Calculations on TlHfSe2Cl in P2_1/m with HSE12 yield a calculated band gap of 2.02 eV.

With HSE03, we obtain for CaSn2Te3 in Immm a calculated band gap of 0.83 eV.

With hybrid DFT (HSE06), we obtain for the (110) surface of Mn3Co in Fm-3m (7.9 Å film) a calculated band gap of 0.00 eV.

When GaS (beta-GaS, hexagonal layered, P63/mmc) is measured, the band gap is 2.44 eV (few layers, 10.3 nm, spectroscopic imaging ellipsometry). Calculations on a freestanding sheet of gallium(II) sulfide in C2/m (layer count 1) with r2SCAN+D3(BJ) yield a calculated band gap of 2.87 eV.

With hybrid DFT (HSE06), we obtain for a (001) thin film of HfTaSi (≈7-Å-thick layer, indices in the ordered crystal's lattice basis) a calculated band gap of 0.00 eV.

With HSEsol+SOC, we obtain for LaOs2Ga2C in P4/mmm a calculated band gap of 0.00 eV.

With hybrid DFT (HSE06), we obtain for the (11-20) facet of SnGe8C in R3m (3.9 Å thick layer) (remark: doubtful) a calculated band gap of 0.21 eV.

With sX-LDA, we obtain for In2AsPS2 in Pm a calculated band gap of 0.00 eV.